w-BN in P63mc, -1.2% uniaxial strain along [1-100] / DFT-PBE (remark: without LO-TO splitting) / maximum zone-center phonon frequency (no LO-TO splitting): 1117 1/cm [lab value: unstrained BN (hexagonal layered (h-BN), P63/mmc): highest zone-centre phonon = 1365 cm⁻¹ (powder, Raman spectroscopy)]
CdZnSSe in P3m1 / Stillinger-Weber (force field) (remark: without LO-TO splitting) / maximum zone-center phonon frequency (no LO-TO splitting): 425 1/cm
PtNi2CoAl2 in P4mm / PET-OMat-S (machine-learned potential) (remark: without LO-TO splitting) / maximum zone-center phonon frequency (no LO-TO splitting): 325 1/cm
L10 NiZn in P4/mmm, +2% biaxial strain in the (001) plane / PET-MAD-S 1.6 (machine-learned potential) (remark: without LO-TO splitting) / maximum zone-center phonon frequency (no LO-TO splitting): 263 1/cm
Au6InSn in P4/mmm / MACE-MPA-0 (machine-learned potential) (remark: without LO-TO splitting) / maximum zone-center phonon frequency (no LO-TO splitting): 115 1/cm
4H-ZnS in P63mc, -4.5% biaxial strain in the (0001) plane, other dimensions held / DFT-PBE (remark: without LO-TO splitting) / maximum zone-center phonon frequency (no LO-TO splitting): 363 1/cm [lab value: unstrained ZnS (F-43m): highest zone-centre phonon = 277 cm⁻¹ (Raman scattering at room temperature)]
rock-salt TiC / DFT (LDA) (remark: without LO-TO splitting) / maximum zone-center phonon frequency (no LO-TO splitting): 553 1/cm
HfSiO4 in Cmmm, biaxially strained by -2.4% in the (100) plane / DFT-PBE (remark: without LO-TO splitting) / maximum zone-center phonon frequency (no LO-TO splitting): 882 1/cm [lab value: unstrained HfSiO4 (I41/amd): highest zone-centre phonon = 1018 cm⁻¹ (Raman spectroscopy)]
InGa2AlO6 in R3 / DFT (LDA) (remark: without LO-TO splitting) / maximum zone-center phonon frequency (no LO-TO splitting): 683 1/cm
cubic ZnTe, biaxially strained by -1% in the (110) plane / DFT-PBE (remark: without LO-TO splitting) / maximum zone-center phonon frequency (no LO-TO splitting): 174 1/cm [lab value: unstrained ZnTe (zinc blende, F-43m): highest zone-centre phonon = 177 cm⁻¹ (single crystal, 300 K, off-resonance Raman)]
zinc-blende GeC in F-43m, +3.6% uniaxial strain along [111] / DFT-r2SCAN (remark: without LO-TO splitting) / maximum zone-center phonon frequency (no LO-TO splitting): 666 1/cm
zinc-blende CuBr, biaxially strained by +2% in the (111) plane / DFT-PBE (remark: without LO-TO splitting) / maximum zone-center phonon frequency (no LO-TO splitting): 112 1/cm [lab value: unstrained CuBr (F-43m): highest zone-centre phonon = 138 cm⁻¹ (single crystal, 80 K, Raman)]
Mn3Ir in P6_3/mmc / DFT-r2SCAN (remark: without LO-TO splitting) / maximum zone-center phonon frequency (no LO-TO splitting): 308 1/cm
PbSe, atomically thin sheet / DFT (LDA) (remark: without LO-TO splitting) / maximum zone-center phonon frequency (no LO-TO splitting): 174 1/cm
YAl3O6 in R3 / MACE-MPA-0+D3(BJ) (machine-learned potential) (remark: without LO-TO splitting) / maximum zone-center phonon frequency (no LO-TO splitting): 759 1/cm
CdHgSTe in R3m, biaxially strained by +1.5% in the (0001) plane / Stillinger-Weber (force field) (remark: without LO-TO splitting) / maximum zone-center phonon frequency (no LO-TO splitting): 320 1/cm
ScTaO4 in Pnc2, -0.8% uniaxial strain parallel to [001] / DFT-PBEsol (remark: without LO-TO splitting) / maximum zone-center phonon frequency (no LO-TO splitting): 843 1/cm
Sb2S3 in Pnma, -0.75% uniaxial strain parallel to [010] / PBE+D3(BJ) (remark: without LO-TO splitting) / maximum zone-center phonon frequency (no LO-TO splitting): 326 1/cm
K4ZnP2 in R-3m / SevenNet-l3i5 (machine-learned potential) (remark: without LO-TO splitting) / maximum zone-center phonon frequency (no LO-TO splitting): 345 1/cm [lab value: highest zone-centre phonon = 415 cm⁻¹ (powder, far-infrared absorption)]
Ga7N2P3As2 in Imm2 / PET-OMat-S (machine-learned potential) (remark: without LO-TO splitting) / maximum zone-center phonon frequency (no LO-TO splitting): 468 1/cm
Nb2AgCu in P4mm / PET-MAD-S 1.6 (machine-learned potential) (remark: without LO-TO splitting) / maximum zone-center phonon frequency (no LO-TO splitting): 235 1/cm
InGaAlP3 in Imm2, biaxially strained by +3% in the (001) plane / DFT-PBEsol (remark: without LO-TO splitting) / maximum zone-center phonon frequency (no LO-TO splitting): 404 1/cm
HYO2 in Pmn2_1 / DFT-PBE (remark: without LO-TO splitting) / maximum zone-center phonon frequency (no LO-TO splitting): 2935 1/cm
Cs2AuInBr6 in Fm-3m, cell parameters taken from Cs2AgInBr6 / PBE+D3 (remark: without LO-TO splitting) / maximum zone-center phonon frequency (no LO-TO splitting): 147 1/cm
CdSnO3 in R32, +3% biaxial strain in the (0001) plane, other dimensions held / DFT-PBEsol (remark: without LO-TO splitting) / maximum zone-center phonon frequency (no LO-TO splitting): 562 1/cm
Cd2SSe in P4/mmm, +0.8% uniaxial strain parallel to [001] / MACE-MPA-0 (machine-learned potential) (remark: without LO-TO splitting) / maximum zone-center phonon frequency (no LO-TO splitting): 180 1/cm
LiI in Fm-3m / DFT-PBEsol (remark: without LO-TO splitting) / maximum zone-center phonon frequency (no LO-TO splitting): 159 1/cm [lab value: LiI (Fm-3m): highest zone-centre phonon = 144 cm⁻¹ (film, far-infrared transmission)]
Al3Sn in Pm-3n / DFT-PBEsol (remark: without LO-TO splitting) / maximum zone-center phonon frequency (no LO-TO splitting): 340 1/cm
K2NaAlF6 in Fm-3m, -0.75% biaxial strain in the (111) plane / DFT-PBE (remark: without LO-TO splitting) / maximum zone-center phonon frequency (no LO-TO splitting): 556 1/cm [lab value: unstrained K2NaAlF6 (Fm-3m): highest zone-centre phonon = 590 cm⁻¹ (infrared band)]
CdI2-type HfSe2, -4.5% biaxial strain in (0001), no Poisson relaxation / optB86b-vdW (remark: without LO-TO splitting) / maximum zone-center phonon frequency (no LO-TO splitting): 234 1/cm
Mo2Co3Pt3 in Pmmm / MACE-MPA-0 (machine-learned potential) (remark: without LO-TO splitting) / maximum zone-center phonon frequency (no LO-TO splitting): 207 1/cm
α-Ge / GFN1-xTB (tight binding) (remark: without LO-TO splitting) / maximum zone-center phonon frequency (no LO-TO splitting): 228 1/cm [lab value: highest zone-centre phonon = 300.6 cm⁻¹ (diamond, Raman)]